{"compound": "GeSi4C5", "space_group": "P3m1", "method": "optB86b-vdW", "calculated widest band gap in the vicinity of the Fermi level [eV]": 1.492, "calculated ε(lowest unoccupied) − ε(highest occupied) [eV]": 1.492}
{"compound": "ordered Sn0.1Si0.9", "space_group": "R3m", "system": "aluminum-on-tin substitution (Al_Sn), 1 in 4", "method": "B3LYP", "remark": "doubtful", "calculated widest band gap in the vicinity of the Fermi level [eV]": 0.379, "calculated ε(lowest unoccupied) − ε(highest occupied) [eV]": 0.000, "total spin magnetic moment of the cell [μB]": 0.000, "maximum spin magnetic moment on a single atom [μB]": 0.000}
{"compound": "Al2As4Ga3InP2", "space_group": "P1", "system": "neutral antisite phosphorus on the arsenic sublattice (P_As) (site 4 of 8), 24-atom cell", "method": "PBE+D4", "calculated widest band gap in the vicinity of the Fermi level [eV]": 1.064, "calculated ε(lowest unoccupied) − ε(highest occupied) [eV]": 1.064}
{"compound": "ordered Ga0.75Al0.25P0.125As0.875", "space_group": "P3m1", "system": "zinc-on-gallium substitution (Zn_Ga) (site 6 of 6), 1 in 18", "method": "PBE", "calculated widest band gap in the vicinity of the Fermi level [eV]": 0.578, "calculated ε(lowest unoccupied) − ε(highest occupied) [eV]": 0.000}
{"compound": "InAlPSb", "space_group": "R3m", "system": "neutral In vacancy, 28-atom cell", "method": "B3LYP", "remark": "doubtful: the step to a band edge, which was taken from another method's bands, may not hold here", "calculated widest band gap in the vicinity of the Fermi level [eV]": 0.844, "calculated ε(lowest unoccupied) − ε(highest occupied) [eV]": 0.477}
{"compound": "ferroelectric lithium metaniobate", "space_group": "R3c", "method": "LDA", "calculated widest band gap in the vicinity of the Fermi level [eV]": 3.475, "calculated ε(lowest unoccupied) − ε(highest occupied) [eV]": 3.475, "measured": "optical gap = 3.8 eV (single crystal, approximate, absorption edge at 330 nm)"}
{"compound": "vacancy-ordered double perovskite rubidium hexabromostannate(IV)", "system": "indium-on-tin substitution (In_Sn), 1 in 4", "method": "r²SCAN", "calculated widest band gap in the vicinity of the Fermi level [eV]": 1.756, "calculated ε(lowest unoccupied) − ε(highest occupied) [eV]": 0.000}
{"compound": "wurtzite indium monoarsenide", "system": "neutral oxygen interstitial defect (O_i), 36-atom cell", "method": "HSE06", "calculated widest band gap in the vicinity of the Fermi level [eV]": 0.725, "calculated ε(lowest unoccupied) − ε(highest occupied) [eV]": 0.725, "measured": "InAs (wurtzite, P63mc): band gap = 0.44 eV (nanostructure, 300 K, polarized photocurrent spectroscopy)"}
{"compound": "ordered Sn0.5Ge1.5SiN4", "space_group": "Pm", "system": "neutral antisite tin on the silicon sublattice (Sn_Si) (site 1 of 2), 28-atom cell", "method": "HSE06@PBE", "calculated widest band gap in the vicinity of the Fermi level [eV]": 3.477, "calculated ε(lowest unoccupied) − ε(highest occupied) [eV]": 3.477}
{"compound": "anatase titanium(IV) oxide", "system": "niobium-on-titanium substitution (Nb_Ti), 1 in 10", "method": "revPBE", "calculated widest band gap in the vicinity of the Fermi level [eV]": 2.231, "calculated ε(lowest unoccupied) − ε(highest occupied) [eV]": 0.000, "measured": "undoped TiO2 (anatase, I41/amd): band gap = 3.23 eV"}
{"compound": "ordered Hf0.75Zr0.25O2", "space_group": "I-42m", "system": "neutral zirconium self-interstitial (Zr_i), 24-atom cell", "method": "PBEsol", "calculated widest band gap in the vicinity of the Fermi level [eV]": 1.968, "calculated ε(lowest unoccupied) − ε(highest occupied) [eV]": 0.722}
{"compound": "ordered GaSe0.25S0.75", "space_group": "P3m1", "system": "arsenic-on-sulfur substitution (As_S) (site 2 of 3), 1 in 12", "method": "r2SCANh", "calculated widest band gap in the vicinity of the Fermi level [eV]": 1.302, "calculated ε(lowest unoccupied) − ε(highest occupied) [eV]": 0.000}
{"compound": "hexagonal lanthanum sesquioxide", "space_group": "P-3m1", "system": "barium-on-lanthanum substitution (Ba_La), 1 in 12", "method": "HSE06", "calculated widest band gap in the vicinity of the Fermi level [eV]": 5.059, "calculated ε(lowest unoccupied) − ε(highest occupied) [eV]": 0.000, "total spin magnetic moment of the cell [μB]": 1, "maximum spin magnetic moment on a single atom [μB]": 0.109, "measured": "undoped La2O3 (P-3m1): band gap = 6.0 eV"}
{"compound": "BiSbSeTe2", "space_group": "Cm", "system": "neutral vacancy on the selenium sublattice (V_Se) (6-fold site), 30-atom cell", "method": "HSE06@PBE", "calculated widest band gap in the vicinity of the Fermi level [eV]": 0.737, "calculated ε(lowest unoccupied) − ε(highest occupied) [eV]": 0.737}
{"compound": "MgZnW2O8", "space_group": "P2", "method": "HSE06@PBE", "calculated widest band gap in the vicinity of the Fermi level [eV]": 4.960, "calculated ε(lowest unoccupied) − ε(highest occupied) [eV]": 4.960}
{"compound": "BiScSeTe2", "system": "neutral vacancy on the tellurium sublattice (V_Te) (next to 1 Bi and 2 Sc) in a sheet, 20-atom cell", "method": "PBE", "calculated widest band gap in the vicinity of the Fermi level [eV]": 0.241, "calculated ε(lowest unoccupied) − ε(highest occupied) [eV]": 0.166}